According to PBE+D3(BJ), Ga8Se5S3 [P3m1] (-1.5% biaxial strain in the (0001) plane) has a volume of 23 Å³ per atom.
According to DFT (r2SCAN), Na6SbBi [P-6m2] has a mean electron mass of 0.08 electron masses.
According to DFT-PBE, a two-dimensional (2D) nanosheet of AlTaSe2Te2 (+1.5% uniaxial strain along a shortest lattice vector) has a uniaxial stress, positive in tension of 0.817 N/m.
According to PET-OMat-S+D3(BJ) (machine-learned potential), orthorhombic HfPtSi [Pnma] has a volume of 16 Å³ per atom. When it is measured, the volume is 15.91 Å³/atom (diffraction).
According to DFT-PBE, TaNbN2 [P-6] (-0.8% biaxial strain in the (0001) plane) has a density of states within about 0.4 eV of the Fermi level of 0.137 states/eV per atom, an energy relative to the unstrained cell of 3.138 meV/atom and a mean in-plane stress, positive in tension of -5.133 GPa.
According to MACE-MPA-0+D3(BJ) (machine-learned potential), ScYO3 [R3c] has a volume of 13 Å³ per atom.
According to MACE-MPA-0 (machine-learned potential), trigonal LaYSc2O6 [P-3m1] (+2% biaxial strain in the (10-10) plane) has an energy relative to the unstrained cell of 7.146 meV/atom and a mean in-plane stress, positive in tension of 3.852 GPa.
According to DFT-PBE, orthorhombic ordered PbTe0.75S0.25 [Cmmm] has a lattice constant a of 7.812 Å, a lattice constant b of 11.77 Å, a lattice constant c of 10.88 Å, a density of 8.252 g/cm³ and a mean distance to the nearest neighbour of 3.129 Å.
According to DFT-PBEsol, tetragonal Sr2TiMoO6 [I4/m] (+2% biaxial strain in the (110) plane, other dimensions held) has a density of states within about 0.2 eV of the Fermi level of 0.338 states/eV per atom, a largest spin moment on one atom of 0.000 μB, an energy relative to the unstrained cell of 13.36 meV/atom and a mean in-plane stress, positive in tension of 8.342 GPa.
At the hybrid DFT (HSE06) level, a two-dimensional (2D) nanosheet of SnGeBi4Te8 (+2% uniaxial strain along a shortest lattice vector) shows a calculated band gap of 0.9 eV.
According to PBE+D3(BJ), W3MoS2Se6 [Pm] has a lattice constant a of 5.622 Å, a lattice constant b of 3.249 Å, a lattice constant c of 12.66 Å, a density of 8.515 g/cm³, a mean distance to the nearest neighbour of 2.468 Å and a β of the conventional cell of 90.01 °.
At the PBE+U level, Ag2CoGaF7 [Imma] shows a net moment of 0.0 μB per atom.
At the GFN1-xTB (tight binding) level, wurtzite AlAs shows a volume of 22 Å³ per atom. When AlAs (F-43m) is measured, the volume is 22.67 Å³/atom (diffraction).
At the PBE0@PBE level, cubic In2SiF6 [Fm-3m] shows a calculated band gap of 5.4 eV.
At the PET-OMAD-S (machine-learned potential) level, tetragonal Na2Zn2SiSe [P4mm] (remark: without LO-TO splitting) shows a top optical phonon of 292 cm⁻¹.
At the DFT-PBEsol level, Hf3ZrO8 [Amm2] (-2.4% uniaxial strain along [010], other dimensions held) shows a mean distance to the nearest neighbour of 2.048 Å, a shortest distance from Zr to its first shell of neighbours of 2.050 Å and a longest distance from Zr to its first shell of neighbours of 2.076 Å.
According to DFT (LDA), AlInN2 [Cm] has a mean electron mass of 0.17 electron masses.
According to DFT (r2SCAN), orthorhombic SrSb2V2O9 [Aea2] has a net moment of 0.0 μB per atom.
At the DFT (r2SCAN) level, cubic LaB6 [Pm-3m] shows a bulk modulus of 180 GPa. Experimentally, it has a bulk modulus of 170 GPa (single crystal, 200 K, ultrasonic).
According to DFT (r2SCAN), cubic NbPt3 [Pm-3m] has a density of states within about 0.2 eV of the Fermi level of 1.292 states/eV per atom, a mean Fermi velocity of 2.613 10⁵ m/s, a shear modulus (Hill average) of 77.55 GPa, a Young's modulus (Hill average) of 212.2 GPa, an elastic constant C11 of 362.1 GPa and an elastic constant C12 of 222.1 GPa.
At the DFT-PBEsol level, hexagonal BiPd [P6_3/mmc] shows a volume of 22 Å³ per atom. When it is measured, the volume is 22.04 Å³/atom (diffraction).
According to HSE06@PBE, trigonal La2O2Se [P-3m1] (-1% uniaxial strain along [0001]) has a calculated smallest direct gap of 4.061 eV.
According to PET-OMat-S (machine-learned potential), rhombohedral TiCoRu3Si10 [R3m] has an elastic constant C44 of 86.96 GPa, a Poisson's ratio (Hill average) of 0.354, a longitudinal speed of sound in a polycrystal of 6.444 km/s, a transverse speed of sound in a polycrystal of 3.060 km/s and an elastic Debye temperature of 415.4 K.
At the DFT-PBEsol level, tetragonal LiYSi2O6 [P4/mmm] (at 4 GPa) shows a volume of 9 Å³ per atom.